Simulation summary

ordered CdS0.5Se0.5 (Cm), +1% (100) biaxial strain by PBE0 → calculated smallest direct gap 2.300 eV
SbI4 (Imma) by DFT (PBE) (remark: doubtful: it includes the strain energy of another functional's geometry) → energy of formation -0.43 eV per atom
intermetallic YFe3 (R-3m), -2.4% (0001) biaxial strain by SevenNet-l3i5 (machine-learned potential) → volume 15.0 Å³ per atom
Al6SbAs5 (P3m1) by PET-OMat-S (machine-learned potential) → elastic constant C44 33.01 GPa
ordered AlP0.5Sb0.5 (R3m), at 8 gigapascals by r2SCAN+D3(BJ) → calculated band gap 0.41 eV
InF3 (indium fluoride) (Pm-3m) by LAK (remark: doubtful: it includes the strain energy of another functional's geometry) → energy of formation -2.96 eV per atom [expt.: InF3 (R-3c): formation enthalpy = -1189 kJ/mol, or -3.081 eV/atom]
GaAs (gallium arsenide) by DFT (LDA) → bulk modulus 73 GPa [expt.: bulk modulus = 75 GPa (cubic)]
ordered In0.2Sc0.8N (I4/m) by PET-MAD-S 1.6 (machine-learned potential) → energy of formation -1.76 eV per atom
CuIn (P4/mmm), started as Cmmm by DFT (r2SCAN) (remark: doubtful: it includes the strain energy of another functional's geometry) → energy of formation 0.13 eV per atom
rhombohedral chromium(III) selenide, +2.4% (0001) biaxial strain by SevenNet-l3i5 (machine-learned potential) → energy relative to the unstrained cell 7.568 meV/atom, mean in-plane stress, positive in tension 2.455 GPa
Na2La2SbCl5 (I4/mmm), at 2 gigapascals by PBE+D3(BJ) → lattice constant a 5.953 Å, lattice constant c 17.20 Å, density 3.394 g/cm³, mean distance to the nearest neighbour 2.832 Å, shortest distance from Na to its first shell of neighbours 3.028 Å, longest distance from Na to its first shell of neighbours 3.273 Å
WSeTe (P63mc), ε_[11-20] = +1%, uniaxial by TASK (remark: doubtful) → mean electron mass 0.45 electron masses
ordered Cd0.5Zn0.5S0.75Se0.25 (P3m1) by HSE06@PBE → calculated band gap 1.65 eV
ordered AlAs0.4Sb0.6 (I-4m2), +0.5% (001) biaxial strain by PBE+D3(BJ) → volume 26.7 Å³ per atom
HfTiN (Cmmm), -2% biaxial strain in the (100) plane by DFT (PBEsol) → longest distance from N to its first shell of neighbours 2.166 Å, strain normal to the (100) plane 1.141 %
Na2CO3 (sodium carbonate) (C2/m), +1.5% (001) biaxial strain by DFT (PBEsol) → volume 11.6 Å³ per atom [expt.: unstrained Na2CO3 (C2/m): volume = 11.52 Å³/atom (diffraction)]
NbNBr (Pmn21), +1.5% uniaxial strain along [100], other dimensions held by rev-vdW-DF2 → density of states within about 0.2 eV of the Fermi level 0.474 states/eV per atom, energy relative to the unstrained cell 2.109 meV/atom, uniaxial stress, positive in tension 2.116 GPa
ordered InSe0.75S0.25 (P3m1) by PBE+D3(BJ) → hole mass (harmonic mean over directions) 0.136 m_e, shear modulus (Hill average) 15.85 GPa, Young's modulus (Hill average) 40.25 GPa, elastic constant C11 67.15 GPa, elastic constant C12 23.48 GPa
yttrium scandium aluminum nitride YScAlN3 (I4mm) by PET-OMat-S (machine-learned potential) → energy of formation -1.44 eV per atom
intermetallic Mg2Cu (Fddd), ε_[010] = -2%, uniaxial by DFT (r2SCAN) → volume 17.5 Å³ per atom [expt.: unstrained Mg2Cu (Fddd): volume = 18.22 Å³/atom (diffraction)]
ordered Na0.5Li0.5CuSe (P4mm), ε_[001] = +3%, uniaxial by DFT (PBEsol) → lattice constant a 3.889 Å, lattice constant c 6.982 Å, density 4.952 g/cm³, mean distance to the nearest neighbour 2.607 Å, shortest distance from Li to its first shell of neighbours 2.770 Å, mean transverse strain -0.625 %
ordered Hf0.5Zr0.5S2, two-dimensional crystal, εxx = +2.4%, other strain components zero, x ∥ shortest lattice vector by DFT (PBEsol) → ionization potential 6.35 eV
Sn3BiSb5Te12, sheet by DFT (r2SCAN) → mean distance to the nearest neighbour 3.061 Å, height between the outermost atoms 11.11 Å, lattice constant a 7.562 Å, mean distance from the Sn site to its 6 nearest neighbours 3.155 Å
half-Heusler MgCuSb (F-43m), +0.75% (001) biaxial strain by PET-MAD-S 1.6 (machine-learned potential) → energy relative to the unstrained cell 0.777 meV/atom, mean in-plane stress, positive in tension 0.841 GPa
gold bismuth sulfide AuBiS2 (P-6m2) by hybrid DFT (HSE06) → calculated smallest direct gap 2.364 eV
Ge3S2Se (I4/mmm) by DFT (LDA) → volume 20.0 Å³ per atom
ordered Ga0.5In0.5As0.5Sb0.5 (R3m) by PET-OMat-S (machine-learned potential) → volume 30.2 Å³ per atom
LiScO2 (lithium scandate) (I41/amd) by DFT (r2SCAN) → mean electron mass 0.72 electron masses
intermetallic TiTa (Cmmm), +1% (010) biaxial strain by DFT (PBE) → density of states at the Fermi level 1.861 states/eV per atom, mean Fermi velocity 3.385 10⁵ m/s, energy relative to the unstrained cell 1.935 meV/atom, mean in-plane stress, positive in tension 1.798 GPa
Dy2FeSbAs (Cmcm) by DFT (PBE) → volume 22.5 Å³ per atom
GaAl (R-3m), -1% biaxial strain in the (0001) plane by DFT (PBEsol) → lattice constant a 2.908 Å
KNbO2S (P4mm), +3% biaxial strain in the (001) plane by DFT (PBE) → strain normal to the (001) plane -4.102 %